With r2SCAN, we obtain for ordered YAl1.5Ga0.5N3 (P4mm, no. 99) (at 5 GPa) an a-axis lattice constant of 3.092 Å, a cell parameter along the c axis of 13.65 Å, a density of 5.249 g/cc, a nearest-neighbor distance averaged over all atoms of 1.986 Å and a mean distance d_avg of the 6 nearest atoms from the Al site of 2.168 Å.
Calculations on C10H24Cu2N4O8 (P-1, no. 2) with r2SCAN+D3(BJ) (remark: not the ground state) yield an a-axis lattice constant of 6.085 Å, a lattice parameter b of 8.180 Å, a density of 1.899 g/cc, a nearest-neighbor distance averaged over all atoms of 1.182 Å, a minimum first-shell distance around H of 1.085 Å and a largest H–ligand distance in the first coordination shell of 1.098 Å.
Calculations on ordered Sn0.25Ge0.75Se0.75Te0.25 (Pm, no. 6) with r2SCAN+rVV10 yield an a-axis lattice constant of 4.726 Å, a lattice parameter b of 3.949 Å, a cell parameter along the c axis of 11.12 Å, a density of 5.611 g/cc, a nearest-neighbor distance averaged over all atoms of 2.620 Å and an angle β between the conventional lattice vectors a and c of 90.53 °.
Calculations on Ba4TiRuO8 (Cmmm, no. 65) with HSE06 yield an a-axis lattice constant of 5.695 Å, a lattice parameter b of 13.18 Å, a cell parameter along the c axis of 5.692 Å, a density of 6.424 g/cc, a nearest-neighbor distance averaged over all atoms of 2.191 Å and a minimum first-shell distance around Ba of 2.743 Å.
Calculations on CB4Cl6O (R3m, no. 160) (at 4 GPa) with HSE06+D3 yield an a-axis lattice constant of 10.32 Å, a cell parameter along the c axis of 6.972 Å, a density of 2.197 g/cc, a nearest-neighbor distance averaged over all atoms of 1.600 Å, a minimum first-shell distance around Cl of 1.731 Å and a largest Cl–ligand distance in the first coordination shell of 1.736 Å. As measured, CB4Cl6O (R3m) at ambient pressure has a = 11.15, c = 7.586 Å (292 K, diffraction).
Calculations on ordered In0.5Ga0.5Sb0.5As0.5 (Pmm2, no. 25) with r2SCAN yield an a-axis lattice constant of 4.319 Å, a lattice parameter b of 4.333 Å, a cell parameter along the c axis of 18.40 Å, a density of 5.517 g/cc and a nearest-neighbor distance averaged over all atoms of 2.610 Å.
With r2SCAN+D3(BJ), we obtain for C10H20MgO12 (P-1, no. 2) (at 0.5 GPa) an a-axis lattice constant of 5.303 Å, a lattice parameter b of 6.352 Å, a cell parameter along the c axis of 11.26 Å, a density of 1.690 g/cc, a nearest-neighbor distance averaged over all atoms of 1.114 Å and a minimum first-shell distance around H of 0.970 Å. In the lab, C10H20MgO12 (P-1) shows a = 5.568, b = 6.366, c = 11.62 Å (296 K, X-ray diffraction, on the paper's own axes).
Calculations on Nb3Si2 (P4/mbm) (-1% biaxial strain in the (110) plane) with r2SCAN yield an a-axis lattice constant of 6.715 Å, a cell parameter along the c axis of 3.468 Å, a density of 7.112 g/cc, a nearest-neighbor distance averaged over all atoms of 2.523 Å, a minimum first-shell distance around Si of 2.394 Å and a largest Si–ligand distance in the first coordination shell of 2.676 Å.
With r2SCAN+D3(BJ), we obtain for C2H6Cl2SO (P2_1, no. 4) an a-axis lattice constant of 5.604 Å, a lattice parameter b of 7.125 Å, a cell parameter along the c axis of 7.841 Å, a density of 1.623 g/cc, a nearest-neighbor distance averaged over all atoms of 1.340 Å and an angle β between the conventional lattice vectors a and c of 103.1 °.
Calculations on AgGaSe2O8 (C2/m, no. 12) with HSE06 yield an a-axis lattice constant of 8.295 Å, a lattice parameter b of 5.396 Å, a cell parameter along the c axis of 7.592 Å, a density of 4.531 g/cc, a nearest-neighbor distance averaged over all atoms of 1.719 Å and an angle β between the conventional lattice vectors a and c of 88.96 °.
Calculations on beta-cristobalite SiO2 (I-42d) with HSE06 (remark: doubtful: two programs disagree under PBEsol) yield an a-axis lattice constant of 5.034 Å. As measured, SiO2 (I-42d) has a = 5.07, c = 7.17 Å (β-cristobalite).
With r2SCAN+D3(BJ), we obtain for C16H6S6 (C2/c) (at 3 GPa) an a-axis lattice constant of 32.89 Å, a lattice parameter b of 3.606 Å, a cell parameter along the c axis of 10.58 Å, a density of 2.108 g/cc, a nearest-neighbor distance averaged over all atoms of 1.328 Å and a minimum first-shell distance around S of 1.716 Å. In experiments on C16H6S6 (C2/c), a = 33.689, b = 3.883, c = 11.105 Å (160 K, X-ray diffraction, on the paper's own axes).
With r2SCAN, we obtain for K2LiAg3V2O8 (P-4, no. 81) (+2% biaxial strain in the (001) plane) an a-axis lattice constant of 5.755 Å, a cell parameter along the c axis of 7.100 Å, a density of 4.510 g/cc, a nearest-neighbor distance averaged over all atoms of 1.999 Å, a minimum first-shell distance around Ag of 2.277 Å and a largest Ag–ligand distance in the first coordination shell of 2.359 Å.
Calculations on MgHg3S4 (R3m) (+2% uniaxial strain along [1-100]) with HSE06 yield an a-axis lattice constant of 4.203 Å, a cell parameter along the c axis of 40.32 Å, a density of 6.184 g/cc, a nearest-neighbor distance averaged over all atoms of 2.525 Å, a minimum first-shell distance around S of 2.452 Å and a largest S–ligand distance in the first coordination shell of 2.571 Å.
With r2SCAN, we obtain for Ta3Cr2Mo4 (P-3m1, no. 164) (+2.25% uniaxial strain along [1-100]) an a-axis lattice constant of 4.514 Å, a cell parameter along the c axis of 8.060 Å, a density of 12.23 g/cc, a nearest-neighbor distance averaged over all atoms of 2.649 Å, a minimum first-shell distance around Ta of 2.669 Å and a largest Ta–ligand distance in the first coordination shell of 2.792 Å.
Calculations on Zr2NiSbP (P6_3/mmc, no. 194) (+1.2% biaxial strain in the (0001) plane) with r2SCAN yield an a-axis lattice constant of 3.887 Å, a cell parameter along the c axis of 14.19 Å, a density of 7.045 g/cc, a nearest-neighbor distance averaged over all atoms of 2.605 Å, a minimum first-shell distance around Sb of 2.905 Å and a largest Sb–ligand distance in the first coordination shell of 2.905 Å.
With PBEsol, we obtain for manganese aluminum (Pm-3m, no. 221) (spins tetrahedral) an a-axis lattice constant of 2.928 Å, a density of 5.421 g/cc and a nearest-neighbor distance averaged over all atoms of 2.535 Å. Measurements on MnAl (CsCl type, Pm-3m) find a = 2.98 Å. Measurements on MnAl (τ (L1_0), P4/mmm) find a density of 5.2 g/cm³.
Calculations on fcc Ar (Fm-3m) (at 3 GPa) with HSE06+D3 yield an a-axis lattice constant of 4.863 Å, a density of 2.308 g/cc, a nearest-neighbor distance averaged over all atoms of 3.438 Å, a minimum first-shell distance around Ar of 3.438 Å, a largest Ar–ligand distance in the first coordination shell of 3.438 Å and a relative volume variation of -32.40 %. Experiment gives Ar (fcc, Fm-3m) at ambient pressure a = 5.368 Å (50 K) and a density of 1.771 g/cm³ (0 K).
Calculations on Mo2ReSnS8 (Pmm2, no. 25) (Pmm2 order with 57% unlike pairs) with r2SCAN+D3(BJ) yield an a-axis lattice constant of 3.270 Å, a lattice parameter b of 12.03 Å, a cell parameter along the c axis of 5.832 Å, a density of 5.451 g/cc and a nearest-neighbor distance averaged over all atoms of 2.418 Å.
Calculations on indium sulfide (Cc, no. 9) (-4.5% uniaxial strain along [010]) with HSE06 yield an a-axis lattice constant of 12.51 Å, a lattice parameter b of 6.693 Å, a cell parameter along the c axis of 7.483 Å, a density of 4.065 g/cc, a nearest-neighbor distance averaged over all atoms of 2.451 Å and a minimum first-shell distance around S of 2.435 Å. Experiment gives unstrained In2S3 (β, I41/amd) a density of 4.61 g/cm³.
With r2SCAN, we obtain for La2Co2NiPt (Pmma) (Pmma order with 0% unlike pairs) an a-axis lattice constant of 4.062 Å, a lattice parameter b of 8.235 Å, a cell parameter along the c axis of 7.364 Å, a density of 8.756 g/cc and a nearest-neighbor distance averaged over all atoms of 2.590 Å.
With PBEsol, we obtain for Ce2PdIn8 (P4/mmm) an a-axis lattice constant of 4.653 Å, a cell parameter along the c axis of 12.02 Å, a density of 8.326 g/cc, a nearest-neighbor distance averaged over all atoms of 3.021 Å, a minimum first-shell distance around Ce of 3.210 Å and a largest Ce–ligand distance in the first coordination shell of 3.714 Å. In the lab, it shows a = 4.695, c = 12.21 Å (powder X-ray diffraction).
With r2SCAN, we obtain for barium magnesium tungstate (I4/mmm, no. 139) an a-axis lattice constant of 5.738 Å, a cell parameter along the c axis of 8.114 Å, a density of 7.196 g/cc and a nearest-neighbor distance averaged over all atoms of 2.142 Å.
Calculations on ordered SrAuP0.5As0.5 (P-6m2, no. 187) (+1.2% uniaxial strain along [11-20]) with r2SCAN yield an a-axis lattice constant of 4.419 Å, a cell parameter along the c axis of 8.498 Å, a density of 7.739 g/cc, a nearest-neighbor distance averaged over all atoms of 2.795 Å, a minimum first-shell distance around Sr of 3.282 Å and a largest Sr–ligand distance in the first coordination shell of 3.362 Å.
Calculations on C2H6Cl5SeTa (Cmc2_1, no. 36) (at 2 GPa) with HSE06+D3 yield an a-axis lattice constant of 7.828 Å, a lattice parameter b of 11.52 Å, a cell parameter along the c axis of 10.38 Å, a density of 3.317 g/cc, a nearest-neighbor distance averaged over all atoms of 1.628 Å and a minimum first-shell distance around H of 1.084 Å.
Calculations on InSb5Te9 (P3m1, no. 156) with r2SCAN+D3(BJ) yield an a-axis lattice constant of 4.280 Å, a cell parameter along the c axis of 30.73 Å, a density of 6.376 g/cc and a nearest-neighbor distance averaged over all atoms of 3.011 Å.
With HSE06, we obtain for ordered CdBe2Se1.5Te1.5 (P3m1, no. 156) an a-axis lattice constant of 4.015 Å, a cell parameter along the c axis of 20.16 Å, a density of 5.194 g/cc and a nearest-neighbor distance averaged over all atoms of 2.387 Å.
Calculations on carbon disulfide (Cmce, no. 64) (at 1.5 GPa) with HSE06+D3 yield an a-axis lattice constant of 6.070 Å, a lattice parameter b of 5.238 Å, a cell parameter along the c axis of 8.994 Å, a density of 1.768 g/cc, a nearest-neighbor distance averaged over all atoms of 1.541 Å and a minimum first-shell distance around C of 1.541 Å. In experiments on CS2 (Cmce), a = 6.344, b = 5.524, c = 8.997 Å (single crystal, 143 K, single-crystal X-ray diffraction, on the paper's own axes). In experiments on CS2 (Cmce) at ambient pressure, the density is 1.554 g/cm³.
Calculations on Sn3SeTe2 (I4/mmm) (at 3 GPa) with r2SCAN yield an a-axis lattice constant of 4.349 Å, a cell parameter along the c axis of 18.39 Å, a density of 6.589 g/cc and a nearest-neighbor distance averaged over all atoms of 3.013 Å.
Calculations on B2 rhodium aluminide with r2SCAN yield an a-axis lattice constant of 2.978 Å, a density of 8.169 g/cc, a nearest-neighbor distance averaged over all atoms of 2.579 Å, a minimum first-shell distance around Rh of 2.579 Å and a largest Rh–ligand distance in the first coordination shell of 2.579 Å. Measurements on it find a = 2.99 Å (CsCl type) and a density of 8.1 g/cm³ (X-ray).
With HSE06+D3, we obtain for HfS2Br2 (C2/m) (+1.5% biaxial strain in the (001) plane) an a-axis lattice constant of 6.795 Å, a lattice parameter b of 12.13 Å, a cell parameter along the c axis of 7.098 Å, a density of 4.894 g/cc, a nearest-neighbor distance averaged over all atoms of 2.413 Å and a minimum first-shell distance around S of 2.047 Å.
Calculations on indium monosulfide (I4/mmm, no. 139) with HSE06 yield an a-axis lattice constant of 3.983 Å, a cell parameter along the c axis of 11.21 Å, a density of 5.487 g/cc and a nearest-neighbor distance averaged over all atoms of 2.506 Å. In the lab, InS (Pnnm) shows a density of 5.18 g/cm³.